Computed values

Within SOGGA, a CaRh2GaSi(100) slab [P4/nmm] (6.2 Å thick film) is found to have a density of states within about 0.2 eV of the Fermi level of 0.449 states/eV per atom.
Within r²SCAN, a neutral Co-site vacancy (VCo) in CoNi2Cu [P4/mmm] (supercell size: 32 atoms) is found to have a mean outward shift of the defect site's first shell of neighbours of -0.036 Å and a largest shift of a host atom of 0.041 Å.
Within GGA-PBEsol, β-copper(II) orthovanadate (remark: not the ground state) is found to have a formation energy of -1.51 eV/atom.
a LaCo2AsN(100) slab [Cmcm] (7.5 Å thick film) was studied in r²SCAN, where its mean distance to the nearest neighbour equals 2.064 Å, its distance between the film's outermost nuclei equals 5.927 Å and its shortest distance between two atoms equals 1.728 Å.
Within mBEEF, a Cd atom occupying an Ag lattice site (CdAg) in MgLaAg2 [P63/mmc] (site fraction 1/16) is found to have a density of states within about 0.4 eV of the Fermi level of 0.698 states/eV per atom.
GaPb5STe5 [P1] (far configuration) was studied in optB88-vdW (remark: doubtful: it includes the strain energy of another functional's geometry), where its interaction energy of the pair (negative for attraction) equals -0.390 eV.
Within GGA-PBEsol, a Ga atom occupying a Ge lattice site (GaGe) in BaAg2Ge2 [I4/mmm] (10% Ga-doped) is found to have a density of states within about 0.4 eV of the Fermi level of 0.384 states/eV per atom.
A Nb atom occupying a Ta lattice site (NbTa) in Ba3Ta4O12 [Im-3m] (site fraction 1/8) was studied in r²SCAN+SOC, where its density of states within about 0.4 eV of the Fermi level equals 0.178 states/eV per atom.
a PtNi2B(001) slab [Cmcm] (10.5 Å thick film) was studied in LDA, where its work function equals 4.27 eV.
Within PET-OMat-S (machine-learned potential), Ga2AlBAs4 [Cm] is found to have a lowest optical phonon at the zone centre (negative if imaginary) of 68.74 cm⁻¹.
Within HISS, a FeCo4Ni4(001) slab [I4/mmm] (6.9 Å thick film) (remark: doubtful: the run may have ended in a false, metastable or unconverged electronic or spin state) is found to have a magnetic moment of 1.61 μB/atom.
A Lu atom occupying a Pt lattice site (LuPt) in LT-TiPtGe (25% Lu-doped) was studied in r²SCAN+rVV10 (remark: doubtful: the cell's symmetry or starting geometry may have kept it from a lower structure), where its calculated widest gap near the Fermi level equals 0.265 eV and its calculated gap between filled and empty levels equals 0.000 eV.
Within HSE, a nanosheet of TlCrO2Cl2 [Pmm2] (1-layer) is found to have a calculated band gap of 2.57 eV.
a PdAgF4(001) slab [P21/c] (5.6 Å thick film) was studied in GGA-PBEsol, where its work function equals 6.85 eV.
A film with its surfaces parallel to the (10-10) planes of MgAl2B6 (~14 Å slab cut parallel to {11-20} of the hexagonal parent structure, with Ga occupying the outermost Al sites) was studied in GGA-PBEsol, where its mean distance to the nearest neighbour equals 1.933 Å, its height between the outermost atoms equals 12.82 Å and its distance from a replaced site to the nearest atom of the rest of the film equals 2.461 Å.
A neutral C-site vacancy (v_{C}) (site 2 of 3) in Ti3V2C5 [C2/m] (30-atom cell, μi = μi(pure element)) was studied in rev-vdW-DF2 (remark: doubtful: it includes the strain energy of another functional's geometry), where its formation energy equals 0.27 eV.
Ti4VGe3 [I4/mcm] was studied in r²SCAN, where its lattice constant a equals 9.914 Å, its lattice constant c equals 5.008 Å, its density equals 6.211 g/cm³, its mean distance to the nearest neighbour equals 2.582 Å and its mean distance from V to its 6 nearest neighbours equals 2.530 Å.
When GaAl2N3 (alloy, P63mc) is measured, the band gap is 4.87 eV (film, optical transmittance and reflectance). Within optB88-vdW, a GaAl2N3(100) slab [C2/m] (18.5 Å thick film) is found to have a calculated band gap of 1.84 eV.
Within HISS, a neutral Se-site vacancy (VSe) (next to 3 Bi and 2 Sb) in a sheet of Bi2Sb2S3Se3 (supercell size: 30 atoms) is found to have an electron affinity of 4.25 eV.
NbVB [I4/mmm] was studied in GGA-PBEsol, where its volume equals 11.8 Å³/atom.
a Cr2Ta2C3(110) slab [C2/m] (8.6 Å thick film) was studied in BEEF-vdW, where its density of states within about 0.2 eV of the Fermi level equals 0.750 states/eV per atom.
Within GGA-PBEsol, the (110) surface of IrNi3 [P4/mmm] (11.0 Å film) is found to have a magnetic moment of 0.30 μB/atom.
Within optB88-vdW, Hf2TiSnS8 [C2/m] is found to have an electron effective mass of 0.54 m_e.
Ru substituting for Hf in HfGeO4 [I41/a] (12.5% Ru) was studied in HSE (remark: doubtful: differences from other cells or methods may come from unequal k-meshes, smearings or other settings), where its largest spin moment on one atom equals 1.396 μB.
Within PET-OMat-S (machine-learned potential), Nb6AlGaC2 [Amm2] is found to have an elastic Debye temperature of 466.2 K.
Within GGA-PBEsol, a neutral Al-site vacancy (VAl) in TiCoAl [Cmcm] (supercell size: 36 atoms) is found to have a density of states within about 0.4 eV of the Fermi level of 0.858 states/eV per atom.
Within GGA-PBEsol, Mg2LaPt [Cmcm] is found to have a formation energy of -0.68 eV/atom.
a CsAcTe2(11-20) slab [R-3m] (4.8 Å thick film) was studied in GGA-PBEsol, where its ionization potential equals 4.74 eV.
a Ga2BAs2Sb(100) slab [Imm2] (7.8 Å thick film) was studied in GGA-PBEsol, where its surface energy equals 0.74 J/m2.
A P atom occupying a Te lattice site (PTe) (next to 3 K, 1 Sc and 2 Y) in K2YScTe4 [P2/m] (site fraction 1/16) was studied in PET-MAD-S 1.6 (machine-learned potential), where its substitution energy equals 1.44 eV.
Within AK13, Ca2MgAsSb [Cmc21] is found to have a hole mass (harmonic mean over directions) of 0.808 m_e.
Within r²SCAN, a neutral native O interstitial (O_{i}) in CoCrFeO4 [Imma] (supercell size: 28 atoms) (remark: not the ground state) is found to have a density of states within about 0.4 eV of the Fermi level of 0.209 states/eV per atom, a spin polarisation near the Fermi level of -42.61 %, a net spin moment of the cell of 44 μB and a largest spin moment on one atom of 3.847 μB.